DFT results

compound	symmetry	system	theory	result	observed
Zr2AuIn3	R-3m	-	WC	atomic volume 21 Å3/atom	-
MgZn₃S₃Te	No. 156	applied [0001]–[11̄00] shear of +6.75%	PET-MAD-S 1.6+D3(BJ) (machine-learned potential)	strain-induced change in total energy 6.256 meV atom⁻¹; shear component of the stress tensor 1.264 GPa	-
Nb₁₀Mo intermetallic	No. 12	at a pressure of 4 GPa	DFT (r2SCAN)	cell length a 13.41 Å; b 4.652 Å; cell parameter along the c axis 7.051 Å; mass density 8.901 g/cm3; mean NN distance 2.771 Å; minimum first-shell distance around Mo 2.749 Å	-
A15 V3Pt	Pm-3n	-1% uniaxial strain along [111]	MACE-MPA-0 (machine-learned potential)	atomic volume 14 Å3/atom	unstrained V3Pt (Pm-3n): volume = 13.89 Å³/atom (diffraction)
ilmenite-type MgSnO3	R-3	-	DFT (r2SCAN)	calculated bandgap energy 3.5 eV	MgSnO3 (phase not stated): optical gap = 3.38 eV (film, direct allowed, spray-deposited from 1:1 Mg:Sn solution, annealed at 500 C, Tauc plot)
Ge₂H₁₂B₂N₂	No. 14	at a pressure of 4 GPa	optB86b-vdW	calculated bandgap energy 3.4 eV	-
GeClBr	No. 12	at a pressure of 4 GPa	r²SCAN+rVV10	atomic volume 24 Å3/atom	-
TaSn₄S₈Se₂	No. 156	-	hybrid DFT (HSE06)	DOS within ~0.4 eV of E_F 0.117 states/eV per atom	-